| compound | symmetry | case | functional | remark | result | experimental value |
|---|---|---|---|---|---|---|
| ordered WSe1.5S0.5 | - | freestanding sheet, biaxial in-plane strain ε = +2% | GFN1-xTB (tight binding) | - | strain energy Es 9.386 meV/atom; mean in-plane stress (σxx + σyy)/2 (negative in compression) 2.359 N/m | - |
| ordered Ge0.75Si0.25 | No. 187 | +1% axial strain in the [0001] direction | PET-OMAD-S (machine-learned potential) | - | strain energy Es 0.957 meV/atom; uniaxial stress σ (positive in tension) 1.340 GPa | - |
| Si2CGe | I-42d | -1.5% biaxial strain in the (100) plane | PET-OMat-S (machine-learned potential) | - | atomic volume 14.8 Å³/atom | - |
| HfW2NbC4 | No. 25 | - | MACE-MPA-0 (machine-learned potential) | - | incompressibility 334 GPa | - |
| B3 MgS | - | - | r²SCAN+D4 | - | polycrystalline shear modulus in the Voigt-Reuss-Hill approximation 21.15 GPa; E_Hill 56.99 GPa; single-crystal elastic constant C11 77.24 GPa; single-crystal elastic constant C12 54.87 GPa; single-crystal elastic constant C44 32.35 GPa | - |
| LiRhO2 | No. 166 | - | DFT-PBEsol | - | computed direct gap Eg,dir 1.028 eV | - |
| NaSnP | No. 186 | +3% biaxial strain parallel to (10-10) | DFT-PBE | - | frequency of the lowest Γ-point optical mode (negative values denote imaginary frequencies) 23.29 cm-1 | - |
| AuAsP2S7 | C2 | - | DFT-PBE | doubtful: it relaxed to a cell whose proportions differ from the given one's by over 8% | atomic volume 27.4 Å³/atom | - |
| wurtzite GaN | P63mc | +3% biaxial strain in the (11-20) plane, other dimensions held | SCAN | - | strain energy Es 28.31 meV/atom; average in-plane stress (σxx + σyy)/2 (tensile > 0) 12.35 GPa | - |
| AlB7N6P2 | No. 6 | at 1.5 gigapascals | PBE+D3(BJ) | - | longest Al bond length in the first coordination shell 2.694 angstrom; relative volume change -4.972 % | - |
| ordered Zr0.5Ti0.5NCl | No. 25 | - | SevenNet-0+D3(BJ) (machine-learned potential) | without LO-TO splitting | ω_max(Γ) 590 cm-1 | - |
| NbMo | No. 65 | at 16 gigapascals | MACE-MPA-0 (machine-learned potential) | without LO-TO splitting | ω_max(Γ) 278 cm-1 | - |
| Zr3MoN4 | Cmmm | at 3 GPa | DFT-r2SCAN | - | atomic volume 11.4 Å³/atom | - |
| Na2HgO2 | No. 139 | +2.4% biaxial strain parallel to (001) | DFT-PBE | - | cell length a 3.551 angstrom; unit-cell parameter c 13.43 angstrom; ρ 5.465 g/cm3; average nearest-neighbour interatomic distance 2.139 angstrom; smallest first-neighbour distance of mercury 2.008 angstrom; longest Hg bond length in the first coordination shell 2.008 angstrom | unstrained Na2HgO2 (I4/mmm): a = 3.413, c = 13.3 Å (diffraction) |
| L12 NiAu3 | - | - | SevenNet-l3i5 (machine-learned potential) | - | incompressibility 173 GPa | - |
| rocksalt CsH | - | - | DFT (LDA) | - | mean electronic dielectric constant ε∞ 3.606; direction-averaged n(0) 1.899; signed birefringence (nε − nω) 0.000 | refractive index 1.28 (at 589 nm) |
| Ga2Al2SnO8 | No. 12 | - | DFT-PBEsol | - | ΔHf -2.36 eV atom⁻¹ | - |
| TiSiGeNbO8 | No. 119 | - | MACE-MPA-0 (machine-learned potential) | - | polycrystalline shear modulus in the Voigt-Reuss-Hill approximation 73.11 GPa; E_Hill 194.5 GPa; single-crystal elastic constant C11 319.3 GPa; single-crystal elastic constant C12 87.41 GPa; single-crystal elastic constant C13 134.6 GPa; single-crystal elastic constant C33 392.5 GPa | - |
| W5Ge3 | P63/mcm | -0.5% biaxial strain in the (10-10) plane | DFT-PBEsol | - | density of states within about 0.4 eV of the Fermi energy 0.688 states/eV per atom; strain energy Es 0.925 meV/atom; average in-plane stress (σxx + σyy)/2 (tensile > 0) -1.960 GPa | - |
| ZrCl3 | P63/mcm | - | DFT (LDA) | - | atomic volume 23.8 Å³/atom | ZrCl3 (C2/m): volume 40.84 Å³/atom (diffraction) |
| FeAu7 | Im-3m | - | DFT-r2SCAN | - | net magnetization 0.42 μB per atom | - |
| HfNb3WC5 | R3m | - | DFT-PBEsol | - | ΔHf -0.57 eV atom⁻¹ | - |
| Sn4SSe2Te | Pm | - | rev-vdW-DF2 | - | ΔHf -0.44 eV atom⁻¹ | - |
| LiIn3O2 | No. 166 | - | SevenNet-l3i5 (machine-learned potential) | doubtful: it relaxed to a cell whose proportions differ from the given one's by over 8% | single-crystal elastic constant C11 47.65 GPa; single-crystal elastic constant C12 60.91 GPa; single-crystal elastic constant C13 19.16 GPa; single-crystal elastic constant C33 34.50 GPa; single-crystal elastic constant C44 3.19 GPa | - |